Simulation summary

At the SevenNet-0 (machine-learned potential) level, AgBC4N4 (P-43m) shows a cell volume per atom of 19 Å^3/atom. According to OFR2, ScAuSn (P-6m2) has a cell volume per atom of 20 Å^3/atom. In the lab, ScAuSn (F-43m) shows a volume of 22.04 Å³/atom (diffraction). According to rev-vdW-DF2, GeCl3 (R-3) has a cell volume per atom of 30 Å^3/atom. At the r²SCAN level, BaSrScNbO6 (R3) shows a cell volume per atom of 14 Å^3/atom. According to MACE-MPA-0+D3(BJ) (machine-learned potential), ordered Cd0.2Hg0.2Zn0.6Se (Imm2) (biaxially strained by +1% in the (001) plane) has a cell volume per atom of 25 Å^3/atom. According to HSE06, Ta7Ni (Im-3m) (+0.75% biaxial strain in the (110) plane) has a cell volume per atom of 17 Å^3/atom. According to r²SCAN, LaAgSbF (P4/nmm) (-1% uniaxial strain along [001]) has a cell volume per atom of 21 Å^3/atom. According to PBEsol, TiNi4Au (F-43m) has a cell volume per atom of 12 Å^3/atom. According to MACE-MPA-0 (machine-learned potential), Co3Mo2Al (P4/mmm) has a cell volume per atom of 12 Å^3/atom. At the r²SCAN level, CuAlF4 (P-43m) shows a cell volume per atom of 14 Å^3/atom. At the r²SCAN level, Mg4BC (P-3m1) (P-3m1 ordering, 100% unlike pairs) shows a cell volume per atom of 15 Å^3/atom. According to r²SCAN, Cs3RhH6 (Fm-3m) has a cell volume per atom of 19 Å^3/atom.